{"formula": "BeO", "sg": "#136", "xc": "TASK", "computed bandgap energy [eV]": 9.54, "experimental value": "BeO (P63mc): band gap = 10.59 eV (ground-state structure, not zinc-blende; at Γ)"}
{"formula": "Sc₂ZrPdCu₂Al₃", "sg": "#38", "xc": "HSE06", "remark": "doubtful: it relaxed to a cell whose proportions differ from the given one's by over 8%", "computed bandgap energy [eV]": 0.00}
{"formula": "TiIrPt", "sg": "P63/mmc", "xc": "PBEsol+DMFT", "computed bandgap energy [eV]": 0.00}
{"formula": "MgPb7SSe7", "sg": "P3m1", "xc": "HSE06", "remark": "doubtful: the cells may differ in a second way, such as a distortion that only some of them made, so their differences needn't come from the stated change", "computed bandgap energy [eV]": 1.76}
{"formula": "InGa₅As₅Sb", "sg": "#156", "xc": "HISS", "computed bandgap energy [eV]": 0.69}
{"formula": "Ba₂Tl₂O₅", "sg": "#46", "case": "+1.2% biaxial strain in the (001) plane", "xc": "HSE06", "computed bandgap energy [eV]": 0.00}
{"formula": "TaVWRu", "sg": "#99", "case": "-1.5% uniaxial strain along [110]", "xc": "rVV10", "computed bandgap energy [eV]": 0.00}
{"formula": "γ-H₂CdO₂", "case": "+3% biaxial strain in the (001) plane, other dimensions held", "xc": "revPBE0", "computed bandgap energy [eV]": 4.20, "experimental value": "H2CdO2 (P-3m1): band gap = 4.45 eV (nanostructure, 40 nm, optical absorption)"}
{"formula": "AgC₄N₃", "sg": "#46", "xc": "HSE06+D3", "computed bandgap energy [eV]": 4.87}
{"formula": "Sc₂HfO", "sg": "#65", "xc": "r2SCAN", "computed bandgap energy [eV]": 0.00}
{"formula": "YPdMgGe₂", "sg": "#119", "xc": "HSE06", "computed bandgap energy [eV]": 0.00}
{"formula": "AuIn₄", "sg": "#68", "xc": "HISS", "computed bandgap energy [eV]": 0.00}